crystal & space group & system & theory & calculated energy gap [eV] & experimental value \\
\hline
Cu$_3$Sb$_{0.25}$As$_{0.75}$S$_4$ & I$\bar{4}$2m & disordered solid solution & HSE06 hybrid DFT & 0.65 & - \\
Y$_{1.792}$La$_{0.208}$O$_3$ & Ia$\bar{3}$ & disordered solid solution & HSE06 hybrid DFT & 5.49 & - \\
Fe$_{0.25}$In$_{1.75}$O$_3$ & R$\bar{3}$c & disordered solid solution & HSE06 hybrid DFT & 2.76 & - \\
Sc$_3$Se$_4$ & C2/m & - & r2SCAN meta-GGA & 0.00 & - \\
Ga$_{0.111}$Al$_{0.889}$Sb & F$\bar{4}$3m & disordered solid solution & HSE06 hybrid DFT & 1.72 & - \\
CuAl0.5Ga0.5Te2 & I-42d & random alloy & HSE06 hybrid DFT & 1.72 & CuAl0.5Ga0.5Te2 (alloy, I-42d): band gap = 1.42 eV (nanostructure) \\
Ba$_3$V$_{0.5}$As$_{1.5}$O$_8$ & R$\bar{3}$m & disordered solid solution & HSE06 hybrid DFT & 5.68 & - \\
β-Sn2P2O7 & P-1 & - & r2SCAN meta-GGA & 3.78 & - \\